First-principles data

crystal & space group & case & functional & remark & result & expt. \\
\hline
WCo2 & Fd-3m & - & LDA & doubtful & average volume per atom 11.3 Å^3/atom & - \\
Cd7Si & P4/mmm & - & MACE-MPA-0 (machine-learned potential) & - & heat of formation 0.14 eV/atom & - \\
CuO & P42/mmc & +1.5% biaxial strain in the (100) plane & PBE+D2 & - & density of states within about 0.2 eV of the Fermi energy 0.559 states/eV per atom; average Fermi velocity 2.961 10⁵ m/s & - \\
NbO2 (niobium(IV) oxide) & I4_1/a & uniaxial strain ε = -1.6% along [001] & r2SCAN & - & E(ε) − E(0) 2.846 meV atom⁻¹; tension-positive uniaxial stress -4.777 GPa & - \\
PdCo2RuGe2 & P-6m2 & 10 GPa & PET-OMat-S (machine-learned potential) & - & average volume per atom 12.7 Å^3/atom & - \\
Ti2V2Si3Pd & Pmmm & - & PBE & - & density of states within about 0.2 eV of the Fermi energy 0.822 states/eV per atom & - \\
CuFeRh2F12 & P-1 & - & PET-OMat-S (machine-learned potential) & - & B0 36 GPa & - \\
MoTiC2 & R-3m & - & PET-OMat-S (machine-learned potential) & - & average volume per atom 10.2 Å^3/atom & - \\
CoPd3Ge2 & Amm2 & - & PBEsol & - & average volume per atom 14.4 Å^3/atom & - \\
GeTiO3 & Pm-3m & - & PBE & without LO-TO splitting & top zone-centre optical mode 545 cm-1 & - \\
NaLiTe & P4/nmm & - & PBE & doubtful & direction-averaged hole mass mh (harmonic mean) 0.473 m_0 & - \\
Sr4VFe8O17 & C2 & - & r2SCAN & - & maximum spin magnetic moment on a single atom 4.100 μB & - \\
CdSnF6 & R-3 & ε_biax = +4.5% in the (0001) plane & PBE & - & average volume per atom 18.0 Å^3/atom & unstrained CdSnF6 (R-3): volume = 15.06 Å³/atom (diffraction) \\
CaGa2P2 & P63/mmc & at 3 GPa & WC & without LO-TO splitting & top zone-centre optical mode 341 cm-1 & - \\
Li5NCl2 & R-3m & uniaxial strain ε = -0.75% along [1-100] & PBEsol & - & static dielectric constant 10.0 & - \\
Ag2PbSnS4 & C2/m & - & PBE & - & average volume per atom 21.4 Å^3/atom & - \\